Calculated properties

In$_2$Ga$_3$As$_5$ (indium gallium arsenide) [I$\bar{4}$m2], +2.25% uniaxial strain along [110] by DFT-PBEsol -> energy relative to the unstrained cell 2.449 meV/atom, uniaxial stress, positive in tension 1.455 GPa
Ba2SnMnO6 [P4/mmm] by BLYP (remark: not the ground state) -> magnetic moment 0.30 μB/atom
WMo$_3$Se$_3$Te$_5$ [P3m1], +3.38% shear strain between [1-100] and [0001] by rev-vdW-DF2 -> electron effective mass 0.46 m_e
Nb$_2$Se$_3$ (niobium selenide) [P2$_1$/m], +1.2% uniaxial strain along [100] by GFN1-xTB (tight binding) -> volume 18.3 Å³/atom [experiment: unstrained Nb2Se3 (P21/m): volume = 20.02 Å³/atom (diffraction)]
Li2H2SeO5 [P21], -1.6% uniaxial strain along [001] by DFT-PBEsol -> volume 11.2 Å³/atom [experiment: unstrained Li2H2SeO5 (P21): volume = 11.30 Å³/atom (293 K, diffraction)]
high-temperature clinoenstatite (MgSiO3) [C2/c], +0.5% biaxial strain in the (010) plane by rigid-ion Morse (force field) -> volume 11.1 Å³/atom [experiment: unstrained MgSiO3 (Pbca): volume = 10.39 Å³/atom (diffraction)]
vanadium(III) oxychloride [Pmmn], +2.25% biaxial strain in the (001) plane by DFT (LDA) (remark: doubtful: it relaxed to a cell whose proportions differ from the given one's by over 8%) -> calculated band gap 0.00 eV [experiment: unstrained VOCl (Pmmn): band gap = 2.0 eV]
VPbS2 [P63/mmc], -1% biaxial strain in the (11-20) plane by DFT-r2SCAN (remark: doubtful) -> density of states within about 0.2 eV of the Fermi level 0.344 states/eV per atom
BaMnWSnO$_6$ [F$\bar{4}$3m] by DFT-PBEsol -> magnetic moment 0.46 μB/atom
L10 AuCu [P4/mmm], -2% biaxial strain in the (001) plane by DFT-PBE -> density of states within about 0.2 eV of the Fermi level 0.312 states/eV per atom, mean Fermi velocity 10.61 10⁵ m/s
KYF4 [R-3m] by SevenNet-0 (machine-learned potential) -> lowest optical phonon at the zone centre (negative if imaginary) 85.14 cm⁻¹
Sr2HfSnO6 [C2/m] by DFT-PBE -> bulk modulus 147 GPa
TaNbCN [P6$_3$mc], -0.8% biaxial strain in the (0001) plane by DFT-PBEsol -> density of states within about 0.2 eV of the Fermi level 0.303 states/eV per atom, energy relative to the unstrained cell 2.608 meV/atom, mean in-plane stress, positive in tension -4.708 GPa
BaSrMn2O5 [Pmc21], spins ferromagnetic by DFT-HSE06 -> largest spin moment on one atom 3.746 μB
AlB$_2$N$_3$ [Imm2] by GW (G₀W₀@PBEsol) -> calculated smallest direct gap 4.827 eV
BaPb$_2$Sb$_2$ (barium lead antimonide) [Cmc2$_1$] by SCAN -> calculated band gap 0.00 eV
orthorhombic perovskite lanthanum manganite, +1.6% biaxial strain in the (001) plane, other dimensions held by DFT-r2SCAN -> magnetic moment 0.80 μB/atom
zinc blende SiGe by DFT-r2SCAN -> volume 21.3 Å³/atom
intermetallic Mn$_3$Co$_3$Pt$_2$ [P4mm], -1.2% uniaxial strain along [110] by DFT-PBE (remark: not the ground state) -> density of states within about 0.2 eV of the Fermi level 0.947 states/eV per atom, spin polarisation near the Fermi level -31.98 %, largest spin moment on one atom 3.456 μB, energy relative to the unstrained cell 1.089 meV/atom, uniaxial stress, positive in tension -2.562 GPa
HfSnSe$_4$ (hafnium tin selenide) [P$\bar{3}$m1], +0.8% biaxial strain in the (0001) plane by PBE+D3(BJ) -> energy relative to the unstrained cell 1.253 meV/atom, mean in-plane stress, positive in tension 1.025 GPa
Sn$_4$S$_7$Se [Cm], +2% uniaxial strain along [001] by PBE+D3(BJ) (remark: doubtful) -> hole mass (harmonic mean over directions) 0.773 m_e
LuNiCuAs [I41/amd] by DFT-PBE -> formation energy -0.58 eV/atom
Ga$_5$AlAs$_6$ (gallium aluminum arsenide) [Cm], -1% biaxial strain in the (001) plane by DFT-PBE -> electron effective mass 0.03 m_e
intermetallic Ti$_2$PtZn [P4mm] by LAK -> density of states within about 0.2 eV of the Fermi level 0.510 states/eV per atom, mean Fermi velocity 3.788 10⁵ m/s
Ti$_4$CrN$_5$ (titanium chromium nitride) [R$\bar{3}$m] by DFT-PBE -> magnetic moment 0.21 μB/atom
Zr$_3$Cl$_4$F$_2$, two-dimensional structure, -1.5% uniaxial strain in its plane, at right angles to a shortest lattice vector by DFT-PBEsol -> mean distance to the nearest neighbour 2.383 Å, height between the outermost atoms 3.580 Å, shortest distance from Cl to its first shell of neighbours 2.568 Å, longest distance from Cl to its first shell of neighbours 2.587 Å, transverse strain in the plane 0.306 %
TaSiC2 [P3m1], -1.5% biaxial strain in the (0001) plane by PET-OMat-S (machine-learned potential) -> volume 12.1 Å³/atom
BiVSe$_4$ (bismuth vanadium selenide) [P2$_1$/m], started as P21/m by DFT-PBEsol -> density 5.624 g/cm³, mean distance to the nearest neighbour 2.347 Å, lattice constant a 5.981 Å, lattice constant b 9.611 Å, lattice constant c 6.074 Å, β of the conventional cell 103.1 °
ScAl$_2$N$_3$ (scandium aluminum nitride) [P3m1], on the lattice of GaAl2N3 by DFT-PBEsol (remark: without LO-TO splitting) -> highest zone-center phonon 847 cm-1
Ti$_4$Si$_3$Ge [Cmmm] by DFT (LDA) -> volume 14.1 Å³/atom
Sn2Ge3Si3 [P3m1], at 4 GPa by DFT-PBEsol (remark: without LO-TO splitting) -> highest zone-center phonon 432 cm-1
TaMnFe4 [P-6m2], on the lattice of VMnFe4 by DFT-PBEsol (remark: doubtful) -> spin polarisation near the Fermi level 0.88 %, largest spin moment on one atom 1.798 μB